Calculated properties

Q: What does PBEsol give for Si2GeO6 in C222, orthorhombic (+3% biaxial strain in the (001) plane, other dimensions held) (remark: doubtful)?
A: The hole mass (harmonic mean over directions) is 2.759 m_e.

Q: What does MACE-MPA-0 (machine-learned potential) give for Ti4VN5 in R-3m, rhombohedral (+1.5% biaxial strain in the (11-20) plane)?
A: The energy relative to the unstrained cell is 5.818 meV/atom and the mean in-plane stress, positive in tension is 6.524 GPa.

Task: estimate the LDA result for RuRh in Pm-3m, cubic.
Answer: density of states within about 0.2 eV of the Fermi level 2.193 states/eV per atom, mean Fermi velocity 2.806 10⁵ m/s and largest spin moment on one atom 0.000 μB

Q: What does PET-OMat-S (machine-learned potential) give for MnFe6Pt2Pd in P4mm, tetragonal?
A: The bulk modulus is 173 GPa.

Q: What does LDA give for CeRu2Si2 in I4/mmm (remark: doubtful)?
A: The density of states within about 0.2 eV of the Fermi level is 0.990 states/eV per atom.

Q: What does revTPSS give for InGa2P3 in R3, rhombohedral (on the lattice of InGa2As3)?
A: The calculated band gap is 0.5 eV.

Q: What does PBE+D3(BJ) give for ZrCl4 in P2/c (+0.75% biaxial strain in the (010) plane)?
A: The lowest optical phonon at the zone centre (negative if imaginary) is 41.14 cm⁻¹, the mean electronic relative permittivity is 3.341 and the long-wavelength refractive index (mean over directions) is 1.828.

Q: What does PET-MAD-S 1.6 (machine-learned potential) give for Nb2AgCu in P4mm, tetragonal?
A: The elastic constant C44 is 54.36 GPa and the Poisson's ratio (Hill average) is 0.409.

Task: estimate the PBE result for CoAg2Al in P3m1 (spins ferromagnetic).
Answer: magnetic moment 0.3 μB per atom

Task: estimate the PBE result for Fe5Co4Mn in P4/mmm, tetragonal.
Answer: density 8.268 g/cm³, mean distance to the nearest neighbour 2.455 Å, lattice constant a 2.837 Å, lattice constant c 14.22 Å and mean distance from the Mn site to its 8 nearest neighbours 2.451 Å

Task: estimate the LAK result for LuYAl2O6 in P4/mmm (at 4.5 GPa).
Answer: volume 10 Å³ per atom

Task: estimate the MACE-MPA-0 (machine-learned potential) result for IrCo3Si4 in R3, rhombohedral.
Answer: lowest optical phonon at the zone centre (negative if imaginary) 122.7 cm⁻¹

Task: estimate the PET-OMAD-S (machine-learned potential) result for InBP2 in R3m, rhombohedral.
Answer: volume 18 Å³ per atom

Task: estimate the LDA result for Ti2S3Se in P3m1 (-2.4% biaxial strain in the (0001) plane).
Answer: density of states within about 0.2 eV of the Fermi level 0.301 states/eV per atom

Q: What does HSE06 give for B2 BeTi?
A: The calculated band gap is 0.0 eV.

Task: estimate the r²SCAN result for BaSrHfZrO6 in F-43m, cubic.
Answer: density 6.798 g/cm³, mean distance to the nearest neighbour 2.249 Å, lattice constant a 8.326 Å and mean distance from the Zr site to its 6 nearest neighbours 2.089 Å

Q: What does PBEsol give for hexagonal close-packed Nb?
A: The density is 8.579 g/cm³, the mean distance to the nearest neighbour is 2.832 Å, the lattice constant a is 2.832 Å, the lattice constant c is 5.176 Å and the mean distance from the Nb site to its 12 nearest neighbours is 2.947 Å.
Experimentally, Nb (phase not stated) has a density of 8600 kg/m³ (100 K).

Task: estimate the HSE03 result for Al4P3As in R3m (+2.25% shear strain between [1-100] and [0001]).
Answer: calculated band gap 1.8 eV

Task: estimate the MACE-MPA-0 (machine-learned potential) result for La2Co3 in Cmce, orthorhombic (+1% uniaxial strain along [100]).
Answer: volume 19 Å³ per atom
Experimentally, unstrained La2Co3 (Cmce) has a volume of 19.59 Å³/atom (diffraction).

Q: What does PET-OMat-S (machine-learned potential) give for ZrSi3O8 in P3, trigonal (at 1.5 GPa)?
A: The volume is 18 Å³ per atom.

Q: What does PBE give for PbCdSe2 in P4/mmm, tetragonal?
A: The calculated band gap is 0.0 eV.

Q: What does PBE give for Pt3Zn3AlSi in Amm2, orthorhombic?
A: The density is 11.69 g/cm³, the mean distance to the nearest neighbour is 2.548 Å, the lattice constant a is 3.970 Å, the lattice constant b is 8.143 Å, the lattice constant c is 7.349 Å and the mean distance from the Si site to its 10 nearest neighbours is 2.720 Å.

Task: estimate the PBEsol result for ScAlN2 in I41/amd (-0.8% biaxial strain in the (001) plane).
Answer: energy relative to the unstrained cell 1.942 meV/atom and mean in-plane stress, positive in tension -3.497 GPa

Q: What does r²SCAN give for wurtzite Si0.5Ge0.5?
A: The volume is 21 Å³ per atom.